Formula; Symmetry; Case; Method; Volume [Å³ per atom]; measured
Cs2RbMg3H9; R-3m; -2% uniaxial strain parallel to [11-20]; SG4; 15; -
Sr2AgAuO4; C2/m; -; HSE06; 16; -
Hf2V3Ni; R-3m; -; vdW-DF2; 17; -
Tl2NaInF6; I4/m; -; revPBE0; 18; -
KLiTlTaSe4; I222; -; PET-OMAD-S+D3(BJ) (machine-learned potential); 25; -
Fr2AgAsCl6; Fm-3m; +2.4% biaxial strain in the (001) plane; PET-MAD-S 1.6+D3(BJ) (machine-learned potential); 29; -
YTlGeCl6; P312; -; SevenNet-l3i5 (machine-learned potential); 33; -
Cd3HgZn3Se7; R3m; -; PET-MAD-S 1.6 (machine-learned potential); 26; -
HfSnPtSe6; R3; -; r²SCAN+D3(BJ); 25; -
CaAg2Ga4; I4/mmm; -; BEEF-vdW; 21; -
GaAl2BN4; I-4; at 2 gigapascals; r²SCAN+D3(BJ); 9; -
HfNbSn; I4/mmm; -; rev-vdW-DF2; 21; -
MgHfZn; P4/nmm; -; r2SCAN; 19; -
LaYO3; P3m1; 3 + 3 superlattice; PET-OMat-S (machine-learned potential); 15; -
Sc2In2Y3N7; R3m; -; r²SCAN+D3(BJ)-ATM; 13; -
antiperovskite Co3CuN; -; -; optB86b-vdW; 10; -
NbW2Pt3; P4/mmm; -; PBEsol; 15; -
NiZnSi; Pmmm; -; HSE06; 14; -
CdSe; P42/mnm; -; OFR2; 30; CdSe (P63mc): volume 28.05 Å³/atom (diffraction)
Zn2HfO4; C2/m; (010) plane strained biaxially by +0.5%; r²SCAN+D3(BJ)-ATM; 13; -
K2CaHfS4; P2/m; -; PBEsol; 24; -
AuGaSe2; I-42d; -; vdW-DF3-opt2; 25; -
MgZnGeS4; I-4; -1.2% uniaxial strain along [110]; r²SCAN+SOC; 22; -
HgZn2S2Se; Imm2; -; r2SCAN; 23; -
Pd4AuSn; C2/m; +0.75% uniaxial strain parallel to [001]; HSE06; 16; -
La2O2ClI; P4mm; -; MACE-MPA-0 (machine-learned potential); 23; -
LiRbKSb; F-43m; -; PET-OMat-S+D3(BJ) (machine-learned potential); 36; -
TaFeNi2; I4/mmm; -; HSE06; 13; -
Y3S2; R-3m; -; r2SCAN; 24; -
Pt3Ag; I4/mmm; -; r2SCAN; 16; Pt3Ag (Pm-3m): volume 14.83 Å³/atom (diffraction)
Ga2Al5P7; Imm2; -; r2SCAN; 20; -
Ni2AuCd; P4/mmm; -0.5% uniaxial strain parallel to [100]; BEEF-vdW; 15; -